DFT results

monoclinic InGa2AlO6 in Cm, (001) biaxial strain, ε = +0.8% | PBE | unit-cell edge length a: 12.62 Å | b-axis length: 3.156 Å | c lattice constant: 6.035 Å | density: 5.365 g/cm^3 | mean nearest-neighbour distance: 1.901 Å | shortest Al–X distance (X in the first shell): 1.843 Å
cubic BaSrHfTiO6 in F-43m, (001) biaxial strain, ε = -2.25% | MACE-MPA-0 (machine-learned potential) | volume per atom: 13 Å³ per atom
SiC in P63/mmc | rev-vdW-DF2 | unit-cell edge length a: 3.097 Å | c lattice constant: 6.999 Å | density: 2.291 g/cm^3 | mean nearest-neighbour distance: 1.788 Å; vs experiment: SiC (moissanite, P63mc): density = 3.22 g/cm³ (single crystal)
rhombohedral ordered KCl0.5Br0.5 in R-3m, (0001) biaxial strain, ε = +0.75% | PBEsol | strain energy: 0.032 meV per atom | ⟨σ_∥⟩ (tension positive): 0.175 GPa
monoclinic AgAlMo2O8 in P2, (001) biaxial strain, ε = -4.5% | PBE | longest Ag–neighbour distance in the first coordination sphere: 2.290 Å | strain perpendicular to the (001) plane: 3.947 %
trigonal Sr4AlGa3Si4H4 in P3m1 | HSE06 | calculated smallest direct gap: 1.547 eV
zeta-CrZn13 | SevenNet-l3i5 (machine-learned potential) | compression modulus: 80 GPa
hexagonal InSe in P63/mmc | PBE | volume per atom: 26 Å³ per atom
half-Heusler TiCoSb in F-43m, -2.4% uniaxial strain along [110] | r2SCAN | volume per atom: 17 Å³ per atom
HgInGaTe4 in I-4, +2.25% biaxial strain in the (001) plane, other dimensions held | PBE | mean nearest-neighbour distance: 2.744 Å | shortest Ga–X distance (X in the first shell): 2.685 Å | longest Ga–neighbour distance in the first coordination sphere: 2.685 Å
cubic BaNi4In12 in Im-3 | PBE | formation energy from the elements: -0.1 eV/atom
In3GaSe3S in P3m1, -0.8% biaxial strain in the (0001) plane | PET-OMAD-S+D3(BJ) (machine-learned potential) | volume per atom: 25 Å³ per atom
hexagonal TaReS4 in P-6m2 | optB88-vdW | volume per atom: 19 Å³ per atom
cubic Mo4AlSe8 in F-43m, initialized in the F-43m phase | PBE | unit-cell edge length a: 10.28 Å | density: 6.376 g/cm^3 | mean nearest-neighbour distance: 2.455 Å | shortest Mo nearest-neighbor distance: 2.475 Å
monoclinic Mn3Co2Ni7 in P2/m | MACE-MPA-0 (machine-learned potential) | modulus of rigidity (Hill average): 99.61 GPa | Young's modulus (Voigt–Reuss–Hill average): 253.6 GPa | Poisson's ratio (Hill): 0.273 | polycrystalline longitudinal elastic wave velocity v_l: 6.163 km s⁻¹ | isotropic aggregate V_S: 3.445 km s⁻¹ | θ_D^el: 506.8 K
rhombohedral InGaPAs in R3m, (0001) in-plane biaxial strain of +2%, no out-of-plane cell relaxation | HSE06@PBE (remark: doubtful: a single step from semilocal orbitals may not be sound here) | calculated VBM–CBM gap: 0.2 eV
orthorhombic TaW2 in Fmmm, -1% uniaxial deformation along [100] | PBEsol | unit-cell edge length a: 3.153 Å | b-axis length: 4.549 Å | c lattice constant: 13.54 Å | density: 18.77 g/cm^3 | mean nearest-neighbour distance: 2.724 Å | shortest Ta–X distance (X in the first shell): 2.767 Å
tetragonal Ca2ZrTiO6 in P4/mmm, at p = 6 GPa | SevenNet-l3i5 (machine-learned potential) | volume per atom: 13 Å³ per atom
CaHCl in P63/mmc | GW (G0W0 from PBE) | calculated smallest direct gap: 6.171 eV
trigonal TiNbC in P3m1 | SevenNet-0 (machine-learned potential) | elastic tensor component C44: 41.76 GPa | Poisson's ratio (Hill): 0.325 | polycrystalline longitudinal elastic wave velocity v_l: 6.473 km s⁻¹ | isotropic aggregate V_S: 3.295 km s⁻¹ | θ_D^el: 459.4 K
alpha-Li2O, (111) in-plane biaxial strain of +2%, no out-of-plane cell relaxation | PBE+D3(BJ) (remark: without LO-TO splitting) | maximum zone-center phonon frequency (no LO-TO splitting): 539 cm^-1; vs experiment: unstrained Li2O (antifluorite, Fm-3m): highest zone-centre phonon = 520 cm⁻¹ (powder, Raman spectroscopy)
trigonal Ta2NbCo9 in P-3m1, (10-10) in-plane biaxial strain of +2%, no out-of-plane cell relaxation | PBE (remark: doubtful) | strain energy: 16.10 meV per atom
hexagonal WMoS2Se2 in P-6m2, (0001) biaxial strain, ε = -0.5% | PET-OMAD-S+D3(BJ) (machine-learned potential) | lowest Γ-point phonon frequency excluding acoustic modes (imaginary reported as negative): 36.78 cm^-1
trigonal AuCrTe2 in P-3m1 | PBE | calculated VBM–CBM gap: 0.0 eV
monoclinic Sb4GaVO10 in Cm | LDA | calculated VBM–CBM gap: 2.1 eV
tetragonal HfWO4 in P4/mmm, (110) biaxial strain, ε = +3% | PBEsol | volume per atom: 11 Å³ per atom
α-Al2O3 | SevenNet-l3i5 (machine-learned potential) | volume per atom: 9 Å³ per atom; vs experiment: volume = 8.50 Å³/atom (diffraction)
In2GaTe2Se in Immm | r²SCAN+D4 | mean density of states in a window of roughly ±0.2 eV centred on E_F: 0.344 states/eV per atom
MgSnS2, free-standing 2D crystal, +4% uniaxial strain along the shortest lattice vector, other dimensions fixed | PBE (remark: doubtful) | ionization potential (IP): 6.2 eV
AlB3Sb4 in P-43m, +6.75% shear strain between [001] and [110] | PBEsol (remark: doubtful: it includes the strain energy of another functional's geometry) | strain energy: 18.79 meV per atom
Bi2Te3, sheet | PBE+D4 | ionization potential (IP): 5.4 eV
YIn2BN4 in I4/mmm | PBE | formation energy from the elements: 0.1 eV/atom